[PBEsol] fluorite-type AuIn2: N(E) within ~0.2 eV of EF = 0.342 states/eV per atom, avg. Fermi velocity vF = 11.59 10⁵ m/s, Drude plasma energy ħω_p averaged over directions = 7.357 eV, bulk resistivity × MFP, directional mean = 11.28 10⁻¹⁶ Ω m²
[TPSS] zinc-blende InP (F-43m), +2.4% uniaxial strain along [110], other dimensions held: mh* (harmonic average over directions) = 0.099 m_e [experiment: unstrained InP (F-43m): hole mass = 0.6 m_e (300 K)]
[r2SCAN] NbW2 (P-3m1): ab-plane ρ × λ = 8.329 10⁻¹⁶ Ω m², product of resistivity and electron mean free path along the c direction = 8.473 10⁻¹⁶ Ω m²
[PBEsol] Ge1 Ru2 Ta1 (P4/mmm): softest optical mode frequency at q = 0 (negative if unstable) = 98.23 cm-1
[LDA] Al1 B1 N2 (R3m), under biaxial strain of -0.8% in the (0001) plane: calculated VBM–CBM gap = 3.0 eV
[r2SCAN] N2 Sc1 Y1 (P4/nmm): mh* (harmonic average over directions) = 0.371 m_e
[LDA] wurtzite ZnO: cell volume per atom = 11 Å^3/atom [experiment: volume = 11.80 Å³/atom (diffraction)]
[r2SCAN] C1 Hf1 N1 W1 (P3m1): volumetric mass density = 14.42 g/cm^3, average nearest-neighbor distance = 2.213 Å, unit-cell parameter a = 2.987 Å, cell parameter along the c axis = 5.788 Å, mean bond length between the W site and its 6 nearest neighbours = 2.183 Å